compound, symmetry, case, method, remark, result, measured
manganese cobalt germanide Mn3Co4Ge2, P-3m1, -, PBEsol+DMFT, -, largest persistent d-electron local moment in the paramagnet 3.314 Bohr magnetons; instantaneous d-shell moment (maximum over sites) 3.512 Bohr magnetons, -
CdB2TiO6, R-3, -, revPBE0, -, C33 159.8 GPa; C44 41.90 GPa; Poisson's ratio from the Hill-averaged bulk and shear moduli 0.304; longitudinal wave velocity of the polycrystalline aggregate 7.144 km s⁻¹; isotropic aggregate VS 3.794 km s⁻¹; θD^el 580.4 K, -
CsWBr6, R-3m, +3% biaxial strain in the (0001) plane, DFT-HSE06, without LO-TO splitting, maximum zone-center phonon frequency (no LO-TO splitting) 231 1/cm, -
AlAs2Ga5N4, P3m1, lattice fixed to that of Ga5AlN4P2, PET-MAD-S 1.6 (machine-learned potential), -, lowest optical phonon frequency at Γ (imaginary shown as negative) 42.89 1/cm, -
TlInS, Cmcm, "-2.4% biaxial strain in the (001) plane, other dimensions held", DFT-PBEsol, -, calculated band gap 0.00 eV, -
beryllium cadmium mercury selenide Be2CdHgSe4, I-4, -, DFT-r2SCAN, -, atomic volume 22.3 Å³/atom, -
Ti-Ir compound Ti2Ir, I4/mmm, -, DFT-PBEsol, -, density of states N(E) averaged over approximately EF ± 0.2 eV 0.413 states/eV per atom; Fermi-surface average of vF 4.649 10⁵ m/s; G_VRH 104.1 GPa; Hill-averaged Young's modulus 265.5 GPa; C11 323.6 GPa; C12 134.8 GPa, -
Hf2O8SiTi, I-4m2, -, PBEsol+DMFT, -, largest persistent d-electron local moment in the paramagnet 0.038 Bohr magnetons; instantaneous d-shell moment (maximum over sites) 1.214 Bohr magnetons, -
potassium sodium bismuth bromide KNa2BiBr6, R3, -, HISS, -, lowest optical phonon frequency at Γ (imaginary shown as negative) 43.73 1/cm, -
BiIn6SbTe4, C2/m, -, OFR2, -, ΔEf -0.26 eV per atom, -
V-Pd compound V2Pd, P4/nmm, -, PET-OMat-S (machine-learned potential), -, lowest optical phonon frequency at Γ (imaginary shown as negative) 82.53 1/cm, -
Li-Y-Au-In compound LiYAuIn, F-43m, -, TASK, -, calculated band gap 0.34 eV, -
2H-BaNiO3, P6_3/mmc, -, SevenNet-0 (machine-learned potential), -, lowest optical phonon frequency at Γ (imaginary shown as negative) 40.22 1/cm, -
Ca-Y-Ti-Pt compound CaYTiPt2, I-4m2, -, DFT-r2SCAN, -, electron-phonon resistivity at 300 K 57.4 uOhm cm, -
FeAl, Imma, +1% biaxial strain in the (001) plane, r2SCAN+rVV10, -, net magnetic moment μ 1.11 μB/atom, -
Ga2GeN4Zn, I-42m, -, PBEsol0, -, calculated band gap 3.63 eV, "Ga2GeN4Zn (alloy, P63mc): band gap = 3.02 eV"
strontium lead tin telluride SrPb2SnTe4, P2/m, lattice fixed to that of CaPb2SnTe4, SevenNet-l3i5 (machine-learned potential), without LO-TO splitting, maximum zone-center phonon frequency (no LO-TO splitting) 119 1/cm, -
Sr-La-Cd-In compound SrLaCdIn, F-43m, -, PET-MAD-S 1.6 (machine-learned potential), -, G_VRH 22.74 GPa; Hill-averaged Young's modulus 57.58 GPa; C11 59.02 GPa; C12 31.96 GPa; C44 32.21 GPa; Poisson's ratio from the Hill-averaged bulk and shear moduli 0.266, -
MgZn2O3, Immm, -, DFT-r2SCAN, -, density 5.851 g cm⁻³; nearest-neighbor distance averaged over all atoms 2.113 Å; lattice parameter a 3.009 Å; unit cell dimension b 4.249 Å; c 9.014 Å; shortest interatomic distance involving Zn 2.125 Å, -
scandium barium tin oxide Sc2BaSnO6, R3, lattice fixed to that of Sc2PbSnO6, HISS+SOC, -, calculated minimum direct band gap 5.604 eV, -
γ′-GaSe, -, -, DFT (LDA), -, atomic volume 23.6 Å³/atom, GaSe (P63/mmc): volume = 24.24 Å³/atom (diffraction)
chalcopyrite ZnGeP2, I-42d, +3.38% shear strain between [100] and [001], r2SCAN+D3(BJ), -, E(ε) − E(0) 5.081 meV/atom; shear stress 2.458 GPa, -
GeSi3, P-4m2, -, DFT-PBEsol, doubtful, "Tr(κL)/3 at room temperature 65.99 W m⁻¹ K⁻¹; κL (⊥ c, 300 K) 71.57 W m⁻¹ K⁻¹; c-axis κ_lat at room temperature 54.84 W m⁻¹ K⁻¹; isotopically pure lattice thermal conductivity κ_pure at room temperature, averaged over x, y and z 72.91 W m⁻¹ K⁻¹", "Si0.75Ge0.25 (alloy, amorphous): thermal conductivity = 0.76 W/(m K) (298 K, cross-plane, sputtered film), thermal conductivity = 0.76 W/(m K) (film, differential 3-omega), thermal conductivity = 0.76 W/(m K) (298 K, sputtered film, out-of-plane)"
tantalum molybdenum nitride Ta5MoN6, Imm2, -, DFT-PBEsol, -, B0 332 GPa, -